Calculated properties

At the DFT (PBE) level, AlGa₂ScO₆ in Cm, monoclinic shows a ρ_calc of 4.540 g/cc, a mean NN distance of 1.892 Å, an a of 12.35 Å, a b-axis lattice constant of 3.099 Å, a lattice constant c of 6.093 Å and a conventional unit-cell parameter β of 105.3 °.

At the DFT (PBE) level, wurtzite GaAs in P6₃mc, hexagonal shows a ρ_calc of 5.067 g/cc, a mean NN distance of 2.485 Å, an a of 4.050 Å, a lattice constant c of 6.674 Å and a closest interatomic contact involving gallium of 2.485 Å. Experiment gives GaAs (P63mc) a = 3.989, c = 6.564 Å (powder). Experiment gives GaAs (zincblende, F-43m) a density of 5.316 g/cm³ (300 K).

At the rev-vdW-DF2 level, NiBrCl in Cc, monoclinic shows a ρ_calc of 4.104 g/cc, a mean NN distance of 2.227 Å, an a of 12.13 Å, a b-axis lattice constant of 3.925 Å, a lattice constant c of 6.013 Å and a conventional unit-cell parameter β of 100.3 °.

At the DFT (PBE) level, CoPtAl2 in P4/mmm shows a ρ_calc of 9.662 g/cc, a mean NN distance of 2.547 Å, an a of 2.999 Å, a lattice constant c of 5.885 Å and a mean distance between the platinum site and the 8 closest atoms of 2.655 Å.

At the DFT (PBE) level, Al₃YN₄ in P3m1, trigonal shows a ρ_calc of 3.791 g/cc, a mean NN distance of 1.940 Å, an a of 3.272 Å, a lattice constant c of 10.67 Å and a mean distance between the yttrium site and the 4 closest atoms of 2.184 Å.

At the DFT (PBEsol) level, SnGaFe₆ in P-6m2, hexagonal (AFM, alternating (0001) planes) shows a ρ_calc of 8.842 g/cc and a mean NN distance of 2.493 Å.

According to DFT (PBE), L12 PtNi₃ has a ρ_calc of 12.61 g/cc, a mean NN distance of 2.585 Å, an a of 3.656 Å and a mean distance between the platinum site and the 12 closest atoms of 2.585 Å. As measured, it has a = 3.646 Å (295 K).

At the DFT (PBE) level, NaCl-type TiB shows a ρ_calc of 4.189 g/cc, a mean NN distance of 2.266 Å, an a of 4.531 Å and a mean distance between the boron site and the 6 closest atoms of 2.266 Å. In experiments on TiB (orthorhombic, Pnma), the density is 4.56 g/cm³ (theoretical density).